DFT results

compound	symmetry	system	method	remark	result	measured
Nb6MoRh	Pmmm	-	AM05	doubtful: the k-mesh, or the interpolation on it, may be too coarse	average DOS within approximately ±0.2 eV of the Fermi level 0.631 states/eV per atom	-
Cu5PtTaTi	Pmm2	(001)-plane biaxial strain: -2.4%	HISS	-	average DOS within approximately ±0.2 eV of the Fermi level 0.469 states/eV per atom	-
Cr2V3	I4/mmm	-	optB88-vdW	-	average DOS within approximately ±0.2 eV of the Fermi level 1.158 states/eV per atom	-
Pb2Sn2MgS5	R3m	at 8 GPa	HSE	-	average DOS within approximately ±0.2 eV of the Fermi level 0.027 states/eV per atom	-
Al5Ni4Pt	P4/m	-	r²SCAN	-	average DOS within approximately ±0.2 eV of the Fermi level 0.370 states/eV per atom	-
Hg9Li	Pmmm	on the lattice of Ag9Li	optPBE-vdW	doubtful	average DOS within approximately ±0.2 eV of the Fermi level 0.293 states/eV per atom	-
GaGdHg	P63/mmc	-	r²SCAN	-	average DOS within approximately ±0.2 eV of the Fermi level 0.390 states/eV per atom; spin polarization ratio near the Fermi energy 2.22 %; highest spin moment of any atom 6.942 Bohr magnetons	-
Ga5IrZr	P4/mmm	(001)-plane biaxial strain: +2%	GGA-PBEsol	-	average DOS within approximately ±0.2 eV of the Fermi level 0.417 states/eV per atom; average in-plane stress (σ_xx + σ_yy)/2 (tensile > 0) 2.982 GPa	-
NbTiMoCo	P4mm	-	r²SCAN	-	average DOS within approximately ±0.2 eV of the Fermi level 0.779 states/eV per atom; mean Fermi velocity ⟨v_F⟩ 2.428 10⁵ m/s	-
Ba2IrO6Pt	P-3m1	-	DFT-LDA	-	average DOS within approximately ±0.2 eV of the Fermi level 0.784 states/eV per atom	-
D019 Fe3Ge	-	(0001)-plane biaxial strain: -3.6%	BEEF-vdW	-	average DOS within approximately ±0.2 eV of the Fermi level 0.621 states/eV per atom; spin polarization ratio near the Fermi energy -34.18 %; highest spin moment of any atom 2.162 Bohr magnetons; ΔE vs. the undeformed cell 39.66 meV/atom; average in-plane stress (σ_xx + σ_yy)/2 (tensile > 0) -16.10 GPa	unstrained Fe3Ge (hexagonal kagome, Mn3Sn type, P63/mmc): ordered moment = 2 μB (for Fe)
CuO6PbPt2	Cmmm	-	LAK	-	average DOS within approximately ±0.2 eV of the Fermi level 0.603 states/eV per atom; highest spin moment of any atom 0.000 Bohr magnetons	-
HfN4Ti2V	R3m	-	mBEEF	-	average DOS within approximately ±0.2 eV of the Fermi level 0.491 states/eV per atom	-
Cl6CuNi	R-3	-	GGA-PBEsol	-	average DOS within approximately ±0.2 eV of the Fermi level 1.060 states/eV per atom	-
CoGePtSi	P4mm	lattice fixed to that of PtTiGeSi	rSCAN	doubtful	average DOS within approximately ±0.2 eV of the Fermi level 0.561 states/eV per atom; spin polarization ratio near the Fermi energy -62.15 %	-
CuNiO2	I4122	-	GGA-PBEsol	-	average DOS within approximately ±0.2 eV of the Fermi level 0.670 states/eV per atom	-
PuRh2Si2	I4/mmm	+2% biaxial strain in the (100) plane	TASK	not the ground state	average DOS within approximately ±0.2 eV of the Fermi level 0.798 states/eV per atom; spin polarization ratio near the Fermi energy 56.22 %; highest spin moment of any atom 5.339 Bohr magnetons	-
CaFe4Ge4La	P4/mmm	lattice fixed to that of CaLaRu4Ge4	HSE	-	average DOS within approximately ±0.2 eV of the Fermi level 0.357 states/eV per atom	-
AgCaPt4	F-43m	-	LDA (VWN)	doubtful	average DOS within approximately ±0.2 eV of the Fermi level 0.542 states/eV per atom	-
Ir5Cu	P4/mmm	-	GGA-PBEsol	-	average DOS within approximately ±0.2 eV of the Fermi level 0.920 states/eV per atom; G_VRH 186.2 GPa; isotropic Young's modulus in the Voigt–Reuss–Hill (VRH) scheme 470.2 GPa; elastic stiffness c11 643.6 GPa; elastic stiffness c12 170.2 GPa; elastic stiffness c13 231.4 GPa	-
GeO2	Fm-3m	-	GGA-PBEsol	-	average DOS within approximately ±0.2 eV of the Fermi level 0.105 states/eV per atom	-
Co2Pt	Fd-3m	up-up-down-down spin configuration	DFT-LDA	-	average DOS within approximately ±0.2 eV of the Fermi level 2.253 states/eV per atom; highest spin moment of any atom 1.182 Bohr magnetons; ΔE with respect to the parallel-spin start 227.3 meV per Co atom	-
GeLu	Cmcm	-	HISS	-	average DOS within approximately ±0.2 eV of the Fermi level 0.339 states/eV per atom; mean Fermi velocity ⟨v_F⟩ 6.636 10⁵ m/s; G_VRH 62.91 GPa; isotropic Young's modulus in the Voigt–Reuss–Hill (VRH) scheme 153.4 GPa; VRH Poisson's ratio 0.220; polycrystalline P-wave velocity 4.235 km/s	-
Cu3RuTi2	Cmmm	-	GGA-PBEsol	-	average DOS within approximately ±0.2 eV of the Fermi level 0.895 states/eV per atom; G_VRH 58.55 GPa; isotropic Young's modulus in the Voigt–Reuss–Hill (VRH) scheme 157.5 GPa; VRH Poisson's ratio 0.345; polycrystalline P-wave velocity 5.505 km/s; S-wave velocity of the polycrystalline material 2.678 km/s	-